| compound | space group | case | functional | remark | result | observed |
|---|---|---|---|---|---|---|
| AgNa₃O₂ | #166 | - | PBE+U+D3(BJ) | without LO-TO splitting | top optical phonon 491 cm⁻¹ | - |
| zinc-blende BeSe | - | -1.2% uniaxial strain along [111] | DFT-PBEsol | without LO-TO splitting | top optical phonon 523 cm⁻¹ | BeSe (F-43m): highest zone-centre phonon 501 cm⁻¹ (film, Raman scattering) |
| BaAg₂TiSe₄ | #23 | - | PET-MAD-S 1.6 (machine-learned potential) | - | energy of formation -1.15 eV per atom | - |
| Gd₃Ni₂Ga₅Ge₄ | #71 | - | PBE+U | - | lattice constant a 4.133 Å; lattice constant b 10.50 Å; lattice constant c 11.98 Å | - |
| Rb₅Cl₄I | #123 | - | PET-MAD-S 1.6 (machine-learned potential) | - | elastic constant C44 4.49 GPa | - |
| AsPN2Cl4 | Cm | +3% uniaxial strain along [010] | PBE+D3(BJ) | - | longest distance from As to its first shell of neighbours 1.753 Å; mean transverse strain -0.007 % | - |
| rhombohedral MoS₂ | - | -3% biaxial strain in the (0001) plane, other dimensions held | PBE+D3(BJ) | - | lowest optical phonon at the zone centre (negative if imaginary) 294.2 cm⁻¹; mean electronic relative permittivity 13.13 | unstrained MoS2 (2H, P63/mmc): electronic permittivity 15.2 (in the basal plane, infrared reflectivity) |
| PtCu₅Al₆ | #47 | - | DFT-r2SCAN | - | volume 13.2 Å³ per atom | - |
| HfPd2 | I4/mmm | +2.4% biaxial strain in the (001) plane | PET-OMAD-S (machine-learned potential) | - | energy relative to the unstrained cell 13.34 meV/atom; mean in-plane stress, positive in tension 5.252 GPa | - |
| Cd3MnS4 | Pmm2 | - | r2SCAN+rVV10 | - | mean electron mass 0.20 electron masses | - |
| Sn₃Ge₃Si₄ | #44 | -0.75% uniaxial strain along [010] | DFT-PBE | - | energy relative to the unstrained cell 0.366 meV/atom; uniaxial stress, positive in tension -0.649 GPa | - |
| Sr₂TiMnO₆ | #225 | - | PBE+U | - | energy of formation -3.03 eV per atom | - |
| thortveitite-type Y₂Si₂O₇ | - | - | DFT-PBEsol | - | mean distance from the Y site to its 6 nearest neighbours 2.258 Å | - |
| CoPtCu | #156 | - | EAM (force field) | - | volume 12.4 Å³ per atom | - |
| Al₄AsPSb₂ | #6 | at 4.5 GPa | MS2 | - | calculated smallest direct gap 0.922 eV | - |
| BaPbH₆ | #166 | at 16 GPa | DFT-PBEsol | - | change in volume -23.43 % | - |
| InAlO3 | R-3c | - | DFT-PBE | - | calculated smallest direct gap 1.976 eV | - |
| NiAuCu₂Sn₄ | #156 | - | DFT-PBE | - | lowest optical phonon at the zone centre (negative if imaginary) 61.04 cm⁻¹ | - |
| SnTiO2 | P-6 | - | SevenNet-l3i5 (machine-learned potential) | - | lowest optical phonon at the zone centre (negative if imaginary) -83.21 cm⁻¹ | - |
| In₂NSb | #31 | - | DFT-r2SCAN | doubtful | density of states within about 0.2 eV of the Fermi level 0.242 states/eV per atom | - |
| In₂PSb | #156 | P3m1 order with 38% unlike pairs | DFT-PBE | - | energy of formation -0.11 eV per atom | - |
| Ti₂NbMoC₄ | #160 | - | DFT-PBE | - | density of states within about 0.2 eV of the Fermi level 0.392 states/eV per atom | - |
| ZrTaTi2Si4 | Pmmm | - | DFT-PBEsol | - | density 6.480 g/cm³; mean distance to the nearest neighbour 2.596 Å; lattice constant a 3.649 Å; lattice constant b 4.471 Å; lattice constant c 7.545 Å; mean distance from the Ta site to its 12 nearest neighbours 2.848 Å | - |
| clausthalite (PbSe) | - | - | DFT-PBEsol | - | volume 29.6 Å³ per atom | volume 28.67 Å³/atom (298 K, diffraction) |
| InGa₃TeSe₃ | #156 | +3.6% shear strain between [1-100] and [11-20] | MACE-MPA-0+D3(BJ) (machine-learned potential) | - | energy relative to the unstrained cell 2.647 meV/atom; shear stress 0.873 GPa | - |
| Cs₂LiVS₄ | #70 | - | DFT-r2SCAN | - | energy of formation -1.43 eV per atom | - |
| AlCu | R-3m | - | DFT-PBE | - | density of states within about 0.2 eV of the Fermi level 0.331 states/eV per atom; mean Fermi velocity 9.418 10⁵ m/s | - |
| CuInBr₄ | #12 | at 1 GPa | PBE+D3(BJ) | - | volume 25.6 Å³ per atom | - |
| BiCu₃S₃ | #148 | - | DFT-PBEsol | - | calculated smallest direct gap 0.651 eV | BiCu3S3 (P212121): smallest direct gap 1.18 eV (film, 80 K, optical absorption onset) |
| Hf₂Zr₂Se₅Te₃ | #6 | +2.4% biaxial strain in the (100) plane | PBE+D3(BJ) | - | lattice constant a 9.005 Å; lattice constant b 3.858 Å; lattice constant c 9.324 Å; density 6.754 g/cm³; mean distance to the nearest neighbour 2.722 Å; shortest distance from Zr to its first shell of neighbours 2.668 Å | - |
| HfSi₃C₄ | #156 | - | DFT-PBE | - | energy of formation -0.12 eV per atom | - |
| RuO₄ | #15 | at 6 GPa | DFT (LDA) | - | volume 11.3 Å³ per atom | - |